Simulation summary

When Ti₂WS₅Te (space group P3m1) (cell parameters taken from WMo₂S₅Te) is calculated with HSEsol, the total magnetic moment per atom is 0.1 μ_B/atom.
When alpha-oxygen (O) is calculated with rev-vdW-DF2, the total magnetic moment per atom is 1.0 μ_B/atom.
When Au₅Mn (space group P6̄2m) (sheared by +6.75% between the [0001] and [11̄00] axes) is calculated with MS-PBEl, the total magnetic moment per atom is 0.8 μ_B/atom.
We ran HISS on Al₃CoIr₂Ti₃ (space group P6̄2m) and found that its total magnetic moment per atom is 0.0 μ_B/atom.
We ran r²SCAN+SOC on CoLi₂Sr₂O₂S₂ (space group I4/mmm) and found that its total magnetic moment per atom is 0.2 μ_B/atom.
When Cd2MnS3 (space group P63mc) (on the lattice of Cd2ZnS3) is calculated with LDA, the total magnetic moment per atom is 0.8 μ_B/atom.
When V3Ga (space group Pm-3n) (on the lattice of Nb3Ga) is calculated with HISS, the total magnetic moment per atom is 1.5 μ_B/atom.
We ran PBEsol+SOC on Zn₂NiCo₃Sc₆ (space group I4mm) and found that its total magnetic moment per atom is 0.1 μ_B/atom.
When Ru₄V₃Hf (space group P4/mmm) is calculated with optB88-vdW, the total magnetic moment per atom is 0.2 μ_B/atom.
We ran r2SCAN on VAgBaRbSe₄ (space group I4̄) and found that its total magnetic moment per atom is 0.1 μ_B/atom.
We ran r2SCAN on ZnFeLa₂O₆ (space group R3̄) (5 GPa) and found that its total magnetic moment per atom is 0.4 μ_B/atom.
When AlCr (space group Pm3̄m) is calculated with LDA (remark: not the ground state), the total magnetic moment per atom is 1.3 μ_B/atom.
When Au₄Cr (space group C2/m) (under biaxial strain of +1.5% in the (001) plane) is calculated with vdW-DF-C09, the total magnetic moment per atom is 0.0 μ_B/atom.
We ran HISS on VHfS₄ (space group P2/m) and found that its total magnetic moment per atom is 0.2 μ_B/atom.
We ran LAK on LaMn2Si2 (space group I4/mmm) and found that its total magnetic moment per atom is 1.6 μ_B/atom. When LaMn2Si2 (I4/mmm) is measured, the net moment is 0.688 μB/atom (give or take 0.08, the ferromagnetic component of a canted order, at 3 K, by neutron diffraction, on a powder).
We ran r²SCAN+D3(BJ)-ATM on AuPtRuV (space group Pmmm) (under biaxial strain of -1.5% in the (100) plane) (remark: doubtful) and found that its total magnetic moment per atom is 0.1 μ_B/atom.